First-principles data

At the MS0 level, CdPdMnTi in Pmmm (biaxially strained by -0.75% in the (010) plane) (remark: doubtful) shows a density of states within about 0.2 eV of the Fermi level of 0.697 states/eV per atom, a mean Fermi velocity of 3.597 10⁵ m/s, a spin polarisation near the Fermi level of -17.18 % and a largest spin moment on one atom of 3.266 μB.
At the r²SCAN level, PbTi2SnO6 in Amm2 (-0.5% uniaxial strain along [100]) (remark: doubtful) shows a mean electron effective mass of 1.28 electron masses.
In the lab, unstrained SnS (Pnma) shows a volume of 24.54 Å³/atom (diffraction). According to HSE06, beta-SnS in Cmcm (+2% biaxial strain in the (001) plane) has a volume of 25.2 Å³ per atom.
According to PBEsol, NiVSi3 in P2/m (cell parameters taken from HfNiSi3) has a mean distance to the nearest neighbour of 2.275 Å and a mean distance from the V site to its 14 nearest neighbours of 2.944 Å.
At the LDA level, B2 MnNi in Pm-3m shows a net magnetic moment of 2.08 μB per atom.
According to HSE06+D3, CSe in Pnma (under 1 GPa) has a lattice constant b of 6.533 Å, a density of 2.827 g/cm³, a mean distance to the nearest neighbour of 1.658 Å, a shortest distance from Se to its first shell of neighbours of 1.658 Å, a longest distance from Se to its first shell of neighbours of 1.658 Å and a change in volume of -19.11 %.
When ZrO2 (phase not stated) is measured, the band gap is 5.8 eV. At the HSE06@PBE level, anatase-type zirconium dioxide shows a theoretical band gap of 5.89 eV.
At the PBEsol level, SiC2N4 in Pn-3m shows a median energy of the optical transitions of 5.927 eV.
According to PBEsol, Pb10Ca3Sr3 in C2 has a density of states within about 0.4 eV of the Fermi level of 0.478 states/eV per atom.
According to r2SCAN+D3(BJ), In4Se5S3 in Cm (Cm-type order, 33% pairs of dissimilar atoms) has a volume of 24.8 Å³ per atom.
At the r²SCAN level, BeHgS2 in R3m shows a mean electron effective mass of 0.17 electron masses.
At the BEEF-vdW level, V3TiSi2C6 in P3m1 shows a theoretical band gap of 0.00 eV.
According to r²SCAN, Sr4CaO5 in C2/m (remark: doubtful) has a mean electron effective mass of 0.52 electron masses.
At the PBEsol+DMFT level, Pt3PdLa4Si4 in Cc shows a largest lasting moment of a d shell in the paramagnet of 0.018 μB, a largest instantaneous moment of a d shell of 0.741 μB and a mass enhancement of the quasiparticles of 1.001.
According to MACE-MPA-0 (machine-learned potential), MgLa2PbO6 in R-3 has a formation energy of -2.67 eV per atom.
According to r²SCAN, AgRu4Ir in P3m1 (cell parameters taken from IrCo4Ag) has a density of states within about 0.2 eV of the Fermi level of 0.736 states/eV per atom, a shear modulus (Hill average) of 198.7 GPa, a Young's modulus (Hill average) of 524.9 GPa, an elastic constant C11 of 825.6 GPa, an elastic constant C12 of 336.5 GPa and an elastic constant C13 of 307.1 GPa.
At the TASK level, Pb3Cl2Br4 in P-3m1 shows a hole mass (harmonic mean over directions) of 3.006 m_e and a median energy of the optical transitions of 7.086 eV.
At the PBEsol level, Pb5Ba3O8 in I4mm (remark: doubtful) shows a hole mass (harmonic mean over directions) of 1.927 m_e.
According to TPSS, Ru3YbB2 in P6/mmm has a density of states within about 0.2 eV of the Fermi level of 0.978 states/eV per atom.
At the MACE-MPA-0 (machine-learned potential) level, TaNb3O8 in Pmmm shows a volume of 12.2 Å³ per atom.
According to BEEF-vdW, SnPbHgMgTe4 in P2/m has a theoretical band gap of 0.00 eV.
According to PET-MAD-S 1.6 (machine-learned potential), Al13P2 in R-3m has a formation energy of 0.13 eV per atom.
According to SevenNet-0 (machine-learned potential), TiMo2TaSi4 in Pmm2 (remark: without LO-TO splitting) has a highest zone-center phonon frequency of 402 cm⁻¹.
When CdIn2O4 (Fd-3m) is measured, the volume is 13.75 Å³/atom (diffraction). According to r²SCAN, cubic spinel cadmium indate has a volume of 14.0 Å³ per atom.